First-principles data

We ran LDA on SnSSe (C2/m, no. 12) and found that its cell volume per atom is 23.1 Å3/atom.

When lithium iron nitride (Ibam, no. 72) ([010] axis strained by +1%, remaining dimensions unchanged) is calculated with PET-OMat-S (machine-learned potential), the elastic strain energy is 0.607 meV atom⁻¹ and the σ_uniaxial (tensile > 0) is 2.138 GPa.

We ran GGA-PBEsol on CdHgSe2 (P-4m2) and found that its density is 6.828 g cm⁻³, its nearest-neighbor distance averaged over all atoms is 2.644 Å, its lattice parameter along the a axis is 4.331 Å, its c-axis lattice parameter is 6.105 Å and its minimum distance from Hg to any other atom is 2.659 Å.

When Zr2S3Se (P3m1, no. 156) is calculated with r2SCAN+rVV10, the elastic stiffness c13 is 8.71 GPa, the elastic stiffness c33 is 36.76 GPa, the elastic stiffness c44 is 10.12 GPa and the Poisson's ratio (Voigt–Reuss–Hill average) is 0.222.

We ran SevenNet-0 (machine-learned potential) on MoRhIr2 intermetallic (P3m1, no. 156) and found that its Hill shear modulus is 56.98 GPa, its Hill Young's modulus EH is 160.4 GPa, its elastic stiffness c11 is 365.4 GPa, its elastic stiffness c12 is 271.4 GPa, its elastic stiffness c13 is 228.5 GPa and its elastic stiffness c33 is 410.6 GPa.

We ran GGA-PBEsol on SnGe3Si2N8 (Pm, no. 6) ((001) in-plane biaxial strain of +1%) and found that its lattice parameter along the a axis is 8.050 Å, its unit-cell edge length b is 3.102 Å, its c-axis lattice parameter is 8.051 Å, its density is 4.809 g cm⁻³, its nearest-neighbor distance averaged over all atoms is 1.804 Å and its minimum first-shell distance around N is 1.706 Å.

When scandium aluminate (R32, no. 155) (under uniaxial strain of +0.5% in the [0001] direction) is calculated with GGA-PBEsol, the average transverse strain is -0.117 %.

We ran WC on O3-NaCoO2 (R-3m) (+1% uniaxial strain along [1-100]) and found that its elastic strain energy is 0.752 meV atom⁻¹ and its σ_uniaxial (tensile > 0) is 2.606 GPa.

When InGaSeTe (P-6m2, no. 187) is calculated with MACE-MPA-0+D3(BJ) (machine-learned potential), the elastic stiffness c44 is 10.53 GPa and the Poisson's ratio (Voigt–Reuss–Hill average) is 0.280.

When rock-salt silver chloride ([001] axis strained by +1.6%, remaining dimensions unchanged) is calculated with GGA-PBE, the min. optical phonon freq. at Γ (imag. as negative) is 71.62 cm⁻¹, the mean clamped-ion dielectric constant is 4.896, the zero-frequency electronic refractive index (directional average) is 2.213 and the birefringence n∥ − n⊥ relative to the optic axis is -0.027. In experiments on unstrained AgCl (Fm-3m), the electronic permittivity is 4 (square of refractive index). In experiments on unstrained AgCl (cubic, Fm-3m), the refractive index is 2.071 (293 K).

When beta-LiAl (Fd-3m) (+3% uniaxial strain along [001]) is calculated with PBE+D3(BJ), the density of states N(E) averaged over approximately EF ± 0.2 eV is 0.166 states/eV per atom, the average band velocity magnitude at EF is 5.784 10⁵ m/s, the elastic strain energy is 1.788 meV atom⁻¹ and the σ_uniaxial (tensile > 0) is 1.391 GPa.

We ran PBE0@PBE on a two-dimensional structure of indium gallium telluride (InGa5Te6) (biaxially strained in plane by -1.2%) and found that its calculated E_gap is 2.71 eV.

When NbMnFe4 intermetallic (P-6m2, no. 187) ((0001) in-plane biaxial strain of +3%) is calculated with GGA-PBE, the cell volume per atom is 13.3 Å3/atom.

We ran r²SCAN on HfTaGeO6 (Imm2, no. 44) (at 10 GPa) and found that its density of states N(E) averaged over approximately EF ± 0.2 eV is 0.093 states/eV per atom.

When tetragonal La2CoO4 (I4/mmm) (-2% uniaxial strain along [100]) is calculated with PET-OMat-S (machine-learned potential), the cell volume per atom is 13.4 Å3/atom. Experiment gives unstrained La2CoO4 (Cmce) a volume of 13.50 Å³/atom (diffraction).

We ran GLLB-SC on Ca2PI (R-3m, no. 166) (under uniaxial strain of -1.2% in the [11-20] direction) and found that its calculated direct band gap is 3.559 eV.